Calculated properties

| Crystal | Symmetry | Case | Method | Remark | Result | observed |
|---|---|---|---|---|---|---|
| Co25Ru4 | I-43m | pH: 0 | a Pourbaix diagram (r2SCAN, with tabulated energies of ions and oxides) | - | driving force to decompose in water at pH 0 and 0.3 V 1.35 eV per atom; share of its atoms other than O and H that dissolve or leave as gas at pH 0 and 0.3 V 86 %; volume of the solids with oxygen that it turns into at pH 0 and 0.3 V, over its own 0.0 | - |
| orthorhombic germanium monosulfide | - | - | rev-vdW-DF2 | - | density 4.16 g/cm³; energy above competing phases -82 meV/atom | density = 4.24 g/cm³ (single crystal, 298 K) |
| BaAg4 | C2/m | neutral Ba vacancy, μ_Ba at the Ba-rich limit | r2SCAN meta-GGA | - | formation energy 3.23 eV | - |
| ZnGe3Nb2O9 | Cm | - | r2SCAN meta-GGA | - | volume 13.4 Å³ per atom | - |
| KZnAs | P63/mmc | (11-24) surface plane | r2SCAN meta-GGA | - | ionization potential 3.78 eV | - |
| NaSmSe2 | R-3m | - | r2SCAN+rVV10 | - | volume 26.1 Å³ per atom | - |
| Ti3GeC | Cmcm | - | r2SCAN meta-GGA | - | density 5.47 g/cm³; cohesive energy 5.97 eV/atom; states at Fermi level 0.605 per eV per atom | - |
| Sr3PbI8 | P63mc | - | r2SCAN meta-GGA | - | formation energy -1.65 eV per atom | - |
| Zr2Ni3 | Cmcm | (110) surface plane, treated as non-magnetic | r2SCAN meta-GGA | - | surface energy 1.75 J/m² | - |
| triiron aluminide | R-3m | - | r2SCAN meta-GGA | - | mean energy of a set of vacancies 1.66 eV | - |
| Ti5Al2Sn | I4/mmm | - | r2SCAN meta-GGA | - | bulk modulus 115 GPa | - |
| Fe2Co5 | C2/m | (31-1) surface plane | r2SCAN meta-GGA | - | work function 4.85 eV | - |
| SrIF | P4/nmm | - | r2SCAN+rVV10 | - | net magnetic moment 0.00 μB per atom | - |
| thortveitite-type zinc pyrovanadate | - | Si incorporated on the vanadium sublattice | derived from HSE06, and from the study of a defect (r2SCAN, against HSE06's band edges, with one trapped carrier's self-interaction removed) | - | distance of the dopant's acceptor level from the nearer band edge 0.73 eV | - |
| Ce3SiI3 | I4132 | - | r2SCAN meta-GGA | the magnetic order is undecided | largest atomic moment 1.10 μB; magnetisation 0.00 T; size of the spin polarisation at Fermi level 0.00 %; lead of parallel spins over the best other order -4 meV per magnetic atom | - |
| GaGe2Sb | I-42d | - | r2SCAN+rVV10 | - | density 5.44 g/cm³; energy above competing phases 111 meV/atom; cohesive energy 3.48 eV/atom | - |
| Mg2HfIn3 | Cmmm | - | r2SCAN meta-GGA | - | theoretical band gap 0.00 eV | - |
| Cs2GeTe3O12 | R-3m | (10-14) surface plane | r2SCAN meta-GGA | may be polar | surface energy 1.26 J/m² | - |
| CaTi11B24 | R-3m | - | r2SCAN meta-GGA | - | density 4.35 g/cm³; energy above competing phases 56 meV/atom; cohesive energy 6.62 eV/atom; states at Fermi level 0.15 per eV per atom | - |
| ZrIn3 | I4/mmm | - | r2SCAN meta-GGA | - | volume 22.4 Å³ per atom | - |
| Ba2PbGeO5 | P21 | - | r2SCAN meta-GGA | - | formation energy -2.31 eV per atom | - |
| D024 ZrPd3 | P63/mmc | - | r2SCAN meta-GGA | - | formation energy -0.85 eV per atom | formation enthalpy = -338 kJ/mol, or -0.875 eV per atom |
| Ca2RhZn6 | P-3m1 | (10-10) surface plane | r2SCAN meta-GGA | - | adsorption energy of H by r2SCAN -0.23 eV; adsorption energy of CO by r2SCAN -1.178 eV; adsorption energy of H less that of CO by r2SCAN 0.95 eV | - |
| Pd12Au6Sn | R-3 | (0001) surface plane | r2SCAN meta-GGA | - | surface energy 1.27 J/m² | - |